First-principles data

When RuCoNiSi₆ (P3m1) (at p = 1.5 GPa) is calculated with DFT-PBEsol, the DOS within ~0.2 eV of EF is 0.343 states/eV per atom.
We ran DFT-PBEsol on K₂W₃O₉ (P3̄m1) and found that its DOS within ~0.4 eV of EF is 0.165 states/eV per atom.
When Ga3Al3N5P (P3m1) (+1% uniaxial strain along [1-100], other dimensions held) is calculated with DFT-PBE, the average nearest-neighbor distance ⟨dNN⟩ is 1.980 Å, the smallest first-neighbour distance of phosphorus is 2.228 Å and the longest center-to-vertex distance in the P coordination polyhedron is 2.397 Å.
We ran rigid-ion Morse (force field) on Al₂O₃ (Pna2₁) ((010)-plane biaxial strain: +1.2%) and found that its mean atomic volume is 8.8 Å3/atom. As measured, unstrained Al2O3 (Pna21) has a volume of 9.03 Å³/atom (diffraction).
When wurtzite CdS (P6₃mc) ((0001)-plane biaxial strain: -1.5%) is calculated with DFT-r2SCAN, the calculated minimum direct band gap is 1.503 eV. In the lab, unstrained CdS (hexagonal (wurtzite), P63mc) shows a band gap of 2.44 eV (powder, UV-Vis diffuse reflectance).
We ran DFT-PBE on Zn₂HfSnO₆ (R3) ([0001] axis strained uniaxially by -0.5%) and found that its average Poisson strain is 0.121 %.
We ran PBE+SOC on AgCdInSb₂ (Cmc2₁) ((001)-plane biaxial strain: -1%) and found that its calculated band gap is 0.00 eV.
We ran DFT (LDA) on hcp Fe (P6₃/mmc) ((101̄0)-plane biaxial strain: +1.5%) (remark: doubtful) and found that its DOS within ~0.2 eV of EF is 1.306 states/eV per atom and its average Fermi velocity is 3.549 10⁵ m/s.
When Li3Ag3I5Br (P3m1) is calculated with HSE06@PBE, the calculated minimum direct band gap is 2.695 eV.
When h-BN ((0001)-plane biaxial strain: -2%) is calculated with rev-vdW-DF2, the mean atomic volume is 8.6 Å3/atom. When unstrained BN (P63/mmc) is measured, the volume is 9.04 Å³/atom (diffraction).
We ran r²SCANh on CuGaSSe (Cc) and found that its calculated minimum direct band gap is 1.622 eV. In experiments on CuGaSSe (I-42d), the optical gap is 1.92 eV (absorption).
When NiCu2Al (P2/m) (+3.6% biaxial strain in the (010) plane) is calculated with DFT-PBEsol, the mean atomic volume is 12.2 Å3/atom.
We ran PBE+D3(BJ) on ordered Hf₀.₅Zr₀.₅NbO₄ (Pmm2) (remark: doubtful) and found that its DOS within ~0.4 eV of EF is 0.517 states/eV per atom.
When ordered In₀.₅Al₀.₅P₀.₇₅As₀.₂₅ (R3m) (under biaxial strain of -3.6% in the (0001) plane, other dimensions fixed) is calculated with DFT-PBE, the calculated minimum direct band gap is 1.483 eV.
We ran DFT (LDA) on HfMoV₂S₈ (P2/m) and found that its mean atomic volume is 16.8 Å3/atom.
We ran PET-OMAD-S (machine-learned potential) on Ge₂Sb₂Te₅ (P1) and found that its mean atomic volume is 29.9 Å3/atom.
We ran r²SCAN+D3(BJ) on MoSeS (P3̄m1) ((0001)-plane biaxial strain: +1.6%) and found that its hole effective mass (harmonic mean over directions) is 0.760 m0, its energy difference ΔE with respect to the unstrained lattice is 7.314 meV per atom and its mean in-plane stress σ∥ (positive = tensile) is 3.904 GPa.
We ran PW91 on InCrO₃ (Pna2₁) ((100)-plane biaxial strain: +1.6%) and found that its hole effective mass (harmonic mean over directions) is 2.365 m0 and its maximum atom-resolved spin moment is 2.783 μB. As measured, unstrained InCrO3 (Pnma) has an ordered moment of 2.5 μB (for Cr, 1.5 K, neutron powder diffraction).
When diaspore (HAlO₂) (Pnma) is calculated with SevenNet-0 (machine-learned potential), the mean atomic volume is 7.5 Å3/atom. When it is measured, the volume is 7.38 Å³/atom (diffraction).
When Ta₃ReS₈ (P6̄m2) (at p = 1.5 GPa) is calculated with DFT-PBE, the magnetic moment is 0.00 μB per atom.
We ran DFT-PBE on FeCoNi₂B₂ (Fmm2) ([010] axis strained uniaxially by +2.4%) and found that its DOS within ~0.2 eV of EF is 0.872 states/eV per atom, its spin polarization around the Fermi energy is -34.56 % and its maximum atom-resolved spin moment is 1.986 μB.
When SrAu₂ (P6/mmm) is calculated with DFT-PBE, the elastic stiffness constant C13 is 30.08 GPa, the elastic stiffness constant C33 is 50.99 GPa, the elastic stiffness constant C44 is 19.42 GPa, the Poisson's ratio (Hill) is 0.355, the isotropic aggregate VP is 2.696 km/s and the polycrystalline shear wave velocity is 1.279 km/s.
We ran PET-OMat-S+D3(BJ) (machine-learned potential) on CaCdZn2O4 (Amm2) (+1.5% biaxial strain in the (010) plane) and found that its mean atomic volume is 15.3 Å3/atom.
We ran PET-OMat-S (machine-learned potential) on YScInN₃ (P3m1) ((101̄0)-plane biaxial strain: -0.8%) and found that its mean atomic volume is 12.9 Å3/atom.